According to DFT (r2SCAN), Al$_{3}$InPSb$_{3}$ [No. 160] has a formation energy of -0.3 eV per atom.
Measurements on unstrained CoMnGe (P63/mmc) find a net moment of 0.927 μB/atom. According to hybrid DFT (HSE06), hexagonal CoMnGe [No. 194] (+0.8% biaxial strain in the (10-10) plane) has a total magnetic moment per atom of 1.6 μB/atom.